Computed values

We ran r2SCAN+rVV10 on the (10-10) surface of RhGe<sub>4</sub> (P3<sub>1</sub>21) (8.9 Å slab) and found that its calculated band gap is 0.00 eV. In the lab, bulk RhGe4 (hexagonal, P3121) shows a band gap of 0 eV (a metal, no gap).

We ran HISS+SOC on YCuSTe (P2<sub>1</sub>/c) and found that its calculated band gap is 1.30 eV.

When ordered Hf<sub>0.5</sub>Ti<sub>0.5</sub>N (R-3m) is calculated with HSE06, the calculated band gap is 0.00 eV.

When the (10-10) surface of ZrNiGe (P6<sub>3</sub>mc) (7.1 Å slab) is calculated with r2SCAN, the calculated band gap is 0.00 eV.

When the (10-11) surface of Mg<sub>2</sub>Sc<sub>2</sub>Pt<sub>3</sub> (R-3m) (11.6 Å slab) is calculated with HISS, the calculated band gap is 0.00 eV.

We ran PBEsol+DMFT on a (001) thin film of MnAsSe (~8 Å thick, indexed on the ordered crystal's axes) and found that its calculated band gap is 0.00 eV.

When the (010) surface of CaAu<sub>3</sub>Sn<sub>3</sub> (P2<sub>1</sub>/m) (9.4 Å slab) is calculated with HSE06, the calculated band gap is 0.00 eV.

We ran HSE06 on the (10-10) surface of GaAl<sub>2</sub>N<sub>3</sub> (P31m) (4.7 Å slab) and found that its calculated band gap is 2.91 eV. In experiments on GaAl2N3 (alloy, P63mc), the band gap is 4.87 eV (film, optical transmittance and reflectance).

When Ti2WCo3AlGe2 (Pm) is calculated with HSE06, the calculated band gap is 0.00 eV.

We ran HSE12s on the (110) surface of ZrTaIr<sub>2</sub> (P4/mmm) (8.4 Å slab) and found that its calculated band gap is 0.00 eV.

When the (100) surface of SrFeB (P4/nmm) (9.2 Å slab) is calculated with HSEsol, the calculated band gap is 0.00 eV.

When the (110) surface of NbIrCuAl (F-43m) (4.3 Å slab) is calculated with N12-SX, the calculated band gap is 0.00 eV.

We ran r2SCAN+D3(BJ) on the (11-20) surface of SrAlSiH (P3m1) (4.2 Å film) and found that its calculated band gap is 0.67 eV. As measured, bulk SrAlSiH (P3m1) has an optical gap of 0.63 eV (at an unstated temperature, by optical absorption).

We ran HSE06 on the (100) surface of HfNbAu (P4/nmm) (6.8 Å slab) and found that its calculated band gap is 0.00 eV.

When the (110) surface of In<sub>2</sub>V<sub>2</sub>O<sub>7</sub> (C2/m) (10.3 Å slab) is calculated with r2SCAN, the calculated band gap is 1.12 eV.

When the (110) surface of FrInO<sub>2</sub> (I-42d) (20.2 Å slab) is calculated with HSE06, the calculated band gap is 2.78 eV.